MoVC (space group P3m1) by optB86b-vdW → cell volume per atom 11.6 Å³ per atom
As1 P1 Ta2 (space group Pc) by PBE → cell volume per atom 16.8 Å³ per atom
zinc-blende ZnSe, ε$_{biax}$ = +1% in the (111) plane by PBE → cell volume per atom 24.0 Å³ per atom [experiment: unstrained ZnSe (F-43m): volume = 22.55 Å³/atom (diffraction)]
Ga1 H1 Sn1 Sr1 (space group P3m1) by PBEsol → cell volume per atom 21.3 Å³ per atom [experiment: volume = 22.59 Å³/atom (diffraction)]
Au (space group Fm-3m), at 4 GPa by EAM (force field) → cell volume per atom 16.6 Å³ per atom [experiment: Au (Fm-3m) at ambient pressure: volume = 16.96 Å³/atom (diffraction)]
Al1 As1 B1 N1 (space group R3m) by PET-OMAD-S (machine-learned potential) → cell volume per atom 12.4 Å³ per atom
fluorite-type LuH2 (space group Fm-3m), +2.25% biaxial strain in the (001) plane by LDA → cell volume per atom 10.2 Å³ per atom [experiment: unstrained LuH2 (Fm-3m): volume = 10.62 Å³/atom (diffraction)]
Mg2Si (space group Fm-3m) by SevenNet-l3i5 (machine-learned potential) → cell volume per atom 21.4 Å³ per atom [experiment: volume = 21.34 Å³/atom (diffraction)]
inverse perovskite Sc$_{3}$InN by revTPSS → cell volume per atom 17.6 Å³ per atom [experiment: volume = 17.60 Å³/atom (diffraction)]
α-Sn by PBE → cell volume per atom 36.6 Å³ per atom [experiment: volume = 34.19 Å³/atom (diffraction)]
rock-salt PbSe, ε$_{biax}$ = +0.75% in the (001) plane by WC → cell volume per atom 28.7 Å³ per atom [experiment: unstrained PbSe (Fm-3m): volume = 28.71 Å³/atom (diffraction)]
Al5 Cu1 Mo1 W1 (space group P4/mmm) by PBEsol → cell volume per atom 14.4 Å³ per atom
hcp Zn (space group P6$_{3}$/mmc) by LDA → cell volume per atom 13.8 Å³ per atom [experiment: volume = 15.21 Å³/atom (diffraction)]
rock-salt MgO, ε$_{biax}$ = +1% in the (111) plane by PBE → cell volume per atom 9.8 Å³ per atom [experiment: unstrained MgO (Fm-3m): volume = 9.34 Å³/atom (diffraction)]
LiGa (space group Fd-3m), -1% biaxial strain in the (001) plane by vdW-DF2 → cell volume per atom 17.2 Å³ per atom [experiment: unstrained LiGa (Fd-3m): volume = 14.67 Å³/atom (diffraction)]
hexagonal MoP, under an applied pressure of 2 GPa by PBE → cell volume per atom 14.4 Å³ per atom [experiment: MoP (P-6m2) at ambient pressure: volume = 14.35 Å³/atom (diffraction)]